Q: What does PET-OMAD-S+D3(BJ) (machine-learned potential) give for ScSbSeTe2 (No. 11)?
A: The lowest zone-center optical phonon frequency (negative if imaginary) is 45.64 cm-1.

Q: What does revPBE give for simple cubic Bi (Pm-3m)?
A: The V/N is 36 Å^3/atom.
In the lab, Bi (R-3m) shows a volume of 35.07 Å³/atom (78 K, diffraction).

Task: estimate the PET-MAD-S 1.6 (machine-learned potential) result for K2CuAs (No. 63).
Answer: V/N 28 Å^3/atom

Q: What does DFT (PBEsol) give for PdPtNi6 (No. 123) (sheared by +1.12% between the [001] and [110] axes)?
A: The net magnetization is 0.6 μB/atom.

Task: estimate the PET-OMAD-S (machine-learned potential) result for ScGa3Al2N6 (P3m1).
Answer: V/N 12 Å^3/atom

Task: estimate the DFT (PBE) result for zirconium silicon selenide (No. 129).
Answer: VRH shear modulus G 53.82 GPa, isotropic Young's modulus in the Voigt–Reuss–Hill (VRH) scheme 130.2 GPa, elastic stiffness coefficient c11 225.7 GPa, elastic stiffness coefficient c12 57.49 GPa, elastic stiffness coefficient c13 67.43 GPa and elastic stiffness coefficient c33 53.72 GPa

Task: estimate the DFT (PBEsol) result for Mg6TeS2Se3 (No. 5) (remark: doubtful).
Answer: harmonic mean of the directional hole effective masses 0.855 m₀

Task: estimate the PET-OMAD-S (machine-learned potential) result for TlGaBi2 (No. 123) (+1% equibiaxial strain in (001)).
Answer: V/N 28 Å^3/atom